delafossite YCuO2 (R-3m) (+0.5% uniaxial strain along [0001]) was studied in PBE0, where its calculated band-gap energy equals 4.7 eV. When unstrained YCuO2 (phase not stated) is measured, the optical gap is 3.5 eV. Within mBJ, HfSc2SrO6 (P4/mmm) (remark: doubtful) is found to have a reciprocal of the direction-averaged inverse hole effective mass of 1.354 m0. Within DFT-LDA, ZnNa2Te2 (P2_1/c) is found to have a reciprocal of the direction-averaged inverse hole effective mass of 0.414 m0. LuYSi2O7 (C2) (under 3 GPa pressure) was studied in DFT (PBEsol), where its static dielectric constant equals 9. Within PET-OMat-S+D3(BJ) (machine-learned potential), SbSeBr (antimony selenobromide) (Pnma) (remark: without LO-TO splitting) is found to have a maximum zone-center phonon frequency (no LO-TO splitting) of 213 cm-1. Al3AsSb2 (P3m1) was studied in rSCAN, where its calculated band-gap energy equals 0.8 eV. Within DFT (PBEsol), Si2GeSn (R3m) (-2.4% biaxial strain in the (0001) plane) is found to have a lattice constant a of 3.966 Å, a length of lattice vector c of 20.36 Å, a calculated density of 4.445 g cm⁻³, a mean nearest-neighbour distance of 2.426 Å, a minimum first-shell distance around Sn of 2.539 Å and a distance from tin to the furthest atom in its first coordination sphere of 2.587 Å. Within DFT (r2SCAN), NiMoP2 (P-3m1) is found to have a calculated band-gap energy of 0.0 eV. Zn2HfSiO6 (R3) (at 4 GPa) was studied in DFT (r2SCAN), where its lattice constant a equals 5.034 Å, its length of lattice vector c equals 13.34 Å, its calculated density equals 7.372 g cm⁻³, its mean nearest-neighbour distance equals 1.851 Å and its average of the 6 shortest interatomic distances from the Si site equals 1.795 Å. V3B4 (Immm) (under biaxial strain of +1% in the (010) plane) was studied in DFT (PBEsol), where its density of states within about 0.2 eV of the Fermi energy equals 0.406 states/eV per atom, its strain energy Es equals 3.437 meV per atom and its mean in-plane stress (negative in compression) equals 6.609 GPa. Within HSE06@PBE, wurtzite cadmium sulfide (+2% [11-20] uniaxial strain, lateral dimensions fixed) is found to have a calculated band-gap energy of 2.1 eV. When unstrained CdS (P63mc) is measured, the band gap is 2.42 eV. Within MACE-MPA-0 (machine-learned potential), ZnMgSSe (P3m1) (under biaxial strain of -1% in the (0001) plane) is found to have an average volume per atom of 23 Å^3/atom. Within DFT (r2SCAN), HfZrO4 (HZO) (P-4m2) (under biaxial strain of -3% in the (100) plane) is found to have a length of lattice vector c of 5.059 Å, a calculated density of 8.557 g cm⁻³, a mean nearest-neighbour distance of 2.067 Å, a minimum first-shell distance around Zr of 2.051 Å, a distance from zirconium to the furthest atom in its first coordination sphere of 2.107 Å and a perpendicular strain ε⊥ along the (100) normal of 2.461 %. Within DFT (PBE), cubic perovskite FeBaO3 (under biaxial strain of +1% in the (001) plane) is found to have an average volume per atom of 13 Å^3/atom. Experiment gives unstrained FeBaO3 (R3m) a volume of 13.08 Å³/atom (293 K, diffraction). Within hybrid DFT (HSE06), ZrHf3S5Se3 (Pm) (+3% strain applied along the [100] axis) is found to have a calculated lowest direct bandgap of 1.216 eV. TiTa2W3 (P2/m) (+2.4% biaxial strain in the (100) plane, other dimensions held) was studied in EAM (force field), where its strain energy Es equals 29.08 meV per atom and its mean in-plane stress (negative in compression) equals 10.99 GPa. Within DFT (PBEsol), hexagonal diamond silicon (under biaxial strain of -1.5% in the (0001) plane) is found to have a minimum optical phonon frequency ω_min at the Γ point (imaginary modes negative) of 92.92 cm-1. Within PBE0@PBE, NbTaO5 (P2/m) is found to have a calculated lowest direct bandgap of 5.265 eV. Within DFT (PBE), WO3 (Pm-3m) (+2.4% uniaxial strain along [111]) is found to have a minimum optical phonon frequency ω_min at the Γ point (imaginary modes negative) of -320.7 cm-1. Within SevenNet-l3i5+D3(BJ) (machine-learned potential), ZrTiPb2O6 (P4/mmm) is found to have an average volume per atom of 14 Å^3/atom. AlGa3Zn2O8 (R-3m) (under biaxial strain of +1.5% in the (0001) plane) was studied in DFT (PBEsol), where its lattice constant a equals 5.966 Å, its length of lattice vector c equals 14.14 Å, its calculated density equals 5.656 g cm⁻³, its mean nearest-neighbour distance equals 1.961 Å, its minimum first-shell distance around O equals 1.942 Å and its distance from oxygen to the furthest atom in its first coordination sphere equals 2.008 Å. Within DFT (PBE), Co2B (dicobalt boride) (I4/mcm) (under biaxial strain of -1.5% in the (001) plane) is found to have a density of states within about 0.2 eV of the Fermi energy of 0.925 states/eV per atom, a near-EF spin polarization of -46.45 %, a max. atomic spin moment ms of 1.041 Bohr magnetons, a strain energy Es of 5.386 meV per atom and a mean in-plane stress (negative in compression) of -7.095 GPa. As measured, unstrained Co2B (I4/mcm) has an ordered moment of 0.764 μB (for Co, saturation magnetization). SnCd2Se3 (P-3m1) was studied in DFT (r2SCAN), where its formation energy from the elements equals -0.6 eV atom⁻¹. Within DFT (PBEsol), B4Si (R-3m) is found to have an average volume per atom of 9 Å^3/atom. Within DFT-LDA, AgAu3 (Pm-3m) (with the lattice vectors of Au3Zn) is found to have a calculated band-gap energy of 0.0 eV. Within WC, Cu2CsBr3 (Cmcm) (remark: doubtful: it relaxed to a cell whose proportions differ from the given one's by over 8%) is found to have a reciprocal of the direction-averaged inverse hole effective mass of 1.493 m0. InAl5N5Sb (P3m1) was studied in DFT (PBEsol), where its density of states within about 0.4 eV of the Fermi energy equals 0.128 states/eV per atom. BiNa2SbO4 (P1) was studied in MACE-MPA-0+D3(BJ) (machine-learned potential), where its isotropic aggregate VS equals 2.098 km s⁻¹ and its Debye characteristic temperature from elastic data equals 280.6 K. PbTiO3 (lead titanate) (Amm2) was studied in DFT (PBEsol), where its effective mass of electrons equals 0.81 m0. Within optB88-vdW, CrPS3 (C2/m) is found to have a density of states within about 0.2 eV of the Fermi energy of 0.370 states/eV per atom, a near-EF spin polarization of -20.64 % and a max. atomic spin moment ms of 2.733 Bohr magnetons. Within DFT-LDA, Pt3CoHf2Si4 (C222) (remark: doubtful: it includes the strain energy of another functional's geometry) is found to have a formation energy from the elements of -0.8 eV atom⁻¹. MoPtPb2Cl12 (C2/m) was studied in DFT (PBE) (remark: doubtful), where its density of states within about 0.4 eV of the Fermi energy equals 0.233 states/eV per atom, its near-EF spin polarization equals 98.56 % and its max. atomic spin moment ms equals 1.641 Bohr magnetons.